We ran PET-OMat-S (machine-learned potential) on rhombohedral ordered Ge0.2Si0.8C [R3m] (+3% biaxial strain parallel to (0001)) and found that its volume is 11.4 A^3/atom. We ran DFT-PBE on orthorhombic Al4NbTi [F222] and found that its DOS near EF (about ±0.2 eV) is 1.036 states/eV per atom, its spin polarization around the Fermi energy is 11.49 % and its maximum site-projected spin moment is 0.321 μB. When trigonal SnZnPAs [P3m1] is calculated with MACE-MPA-0 (machine-learned potential), the volume is 24.9 A^3/atom. We ran DFT (LDA) on HfNbSe4 [R-3m] (at 6 GPa) and found that its calculated bandgap is 0.00 eV. When NaLaCo2F8 [I422] is calculated with PBE+U, the net magnetic moment μ is 0.50 μ_B/atom. When monoclinic InScO3 [C2/m] is calculated with DFT-PBE, the volume is 13.1 A^3/atom. When hexagonal AlB2N3 [P63mc] (+0.5% biaxial strain parallel to (0001)) is calculated with DFT (LDA), the static dielectric constant is 8.9. When orthorhombic ScHfMg2Ca2Ge4 [Amm2] (+0.8% biaxial strain parallel to (001)) is calculated with DFT-PBEsol, the volume is 20.8 A^3/atom. When tetragonal Cu3AsSe4 [I-42m] (-1.5% [001] uniaxial strain) is calculated with PET-OMat-S (machine-learned potential), the energy relative to the unstrained structure is 0.608 meV/atom and the axial stress under uniaxial loading (tensile positive) is -0.578 GPa. We ran DFT-PBE on rhombohedral AlGa5As6 [R3] and found that its effective mass of electrons is 0.03 mₑ. In the lab, MoFe2B4 (Immm) shows a = 2.987, b = 3.097, c = 12.75 Å (single crystal, 293 K, single-crystal X-ray diffraction, on the paper's own axes). We ran DFT-PBEsol on MoFe2B4 [Immm] and found that its a is 2.963 angstrom, its lattice constant b is 3.062 angstrom, its c-axis lattice parameter is 12.51 angstrom, its density ρ is 7.345 g/cc and its ⟨dNN⟩ is 1.931 angstrom. In experiments on MoCoBa2O6 (Fm-3m), a = 8.088 Å (295 K, powder X-ray diffraction). When double perovskite MoCoBa2O6 is calculated with DFT-PBE, the density ρ is 6.540 g/cc, the ⟨dNN⟩ is 2.149 angstrom, the a is 8.111 angstrom and the Co-site bond length averaged over the 6 nearest neighbours is 2.107 angstrom. We ran MACE-MPA-0 (machine-learned potential) on rhombohedral ZrCuN2 [R-3m] and found that its softest optical mode frequency at q = 0 (negative if unstable) is -88.41 1/cm. When trigonal ordered Ta0.375Nb0.625C [P3m1] is calculated with DFT-r2SCAN, the density ρ is 9.893 g/cc, the ⟨dNN⟩ is 2.269 angstrom, the a is 3.055 angstrom, the c-axis lattice parameter is 22.92 angstrom and the C-site bond length averaged over the 6 nearest neighbours is 2.272 angstrom. When rhombohedral ScBiO3 [R3c] (under an applied pressure of 2.5 GPa) is calculated with DFT-PBE, the a is 5.749 angstrom, the c-axis lattice parameter is 14.42 angstrom, the density ρ is 7.289 g/cc, the ⟨dNN⟩ is 2.118 angstrom and the Sc-site bond length averaged over the 6 nearest neighbours is 2.130 angstrom. We ran MACE-MPA-0 (machine-learned potential) on monoclinic VTi3O8 [Cm] and found that its softest optical mode frequency at q = 0 (negative if unstable) is 97.63 1/cm. We ran DFT (LDA) on NbAg [P63/mmc] (on the lattice of NbCu) (remark: doubtful) and found that its DOS near EF (about ±0.2 eV) is 0.609 states/eV per atom. When monoclinic Ni3CoGeSi3 [Pm] (-1.2% biaxial strain parallel to (001)) is calculated with DFT (LDA), the volume is 11.6 A^3/atom. When cubic BiPtRhNa [F-43m] is calculated with DFT-PBEsol, the density ρ is 12.42 g/cc, the ⟨dNN⟩ is 2.844 angstrom, the a is 6.568 angstrom and the Na-site bond length averaged over the 8 nearest neighbours is 2.844 angstrom. We ran SevenNet-l3i5 (machine-learned potential) on monoclinic Ni3PtGeSi3 [Pm] (-3% [100] uniaxial strain) and found that its energy relative to the unstrained structure is 4.110 meV/atom and its axial stress under uniaxial loading (tensile positive) is -3.433 GPa. We ran DFT (LDA) on tetragonal NiCoB2 [P4/mmm] and found that its a is 2.413 angstrom, its c-axis lattice parameter is 5.103 angstrom, its density ρ is 7.782 g/cc and its ⟨dNN⟩ is 2.119 angstrom. In the lab, unstrained HgCu2GeS4 (high-temperature orthorhombic, Pmn21) shows a band gap of 1.6 eV. We ran DFT-PBEsol on stannite-type HgCu2GeS4 (+1.5% biaxial strain parallel to (001)) and found that its calculated bandgap is 0.00 eV. We ran PET-OMAD-S (machine-learned potential) on trigonal Ta5VC6 [P-3m1] (remark: without LO-TO splitting) and found that its highest Γ-point phonon frequency is 697 1/cm. We ran DFT-PBE on orthorhombic Nb2Pd3S8 [Pbam] (-2.25% biaxial strain parallel to (001)) and found that its maximum first-shell Pd–neighbour separation r_max is 2.502 angstrom and its strain perpendicular to the (001) plane is 0.390 %. We ran DFT-PBE on monoclinic Al8Cu3Ni [C2] and found that its volume is 14.7 A^3/atom. We ran DFT-PBE on tetragonal ordered Ga0.5Al0.5P [P-4m2] (-1% biaxial strain parallel to (001)) and found that its static dielectric constant is 11.5. We ran HSE06@PBE on GaAlN2 [P3m1] (-2% biaxial strain in the (0001) plane) and found that its calculated bandgap is 4.30 eV. When trigonal Sn2GePb [P3m1] is calculated with SevenNet-0 (machine-learned potential), the E_f is 0.13 eV atom⁻¹. We ran SevenNet-0 (machine-learned potential) on orthorhombic Hf2MgO5 [Cmcm] (-0.5% biaxial strain parallel to (010)) and found that its volume is 13.4 A^3/atom. When rhombohedral Zr3Si3N8 [R3] is calculated with PET-MAD-S 1.6 (machine-learned potential), the volume is 11.7 A^3/atom. We ran DFT-PBEsol on orthorhombic ScLaS3 [Pnma] (-1.5% biaxial strain parallel to (010)) and found that its a is 7.051 angstrom, its lattice constant b is 9.631 angstrom, its c-axis lattice parameter is 6.360 angstrom, its density ρ is 4.307 g/cc, its ⟨dNN⟩ is 2.576 angstrom and its shortest La nearest-neighbour distance is 2.824 angstrom. When orthorhombic TaYSr2O6 [Amm2] (using the Sr2ScTaO6 cell parameters) is calculated with DFT-PBEsol, the ⟨dNN⟩ is 2.073 angstrom and the Y-site bond length averaged over the 6 nearest neighbours is 2.089 angstrom.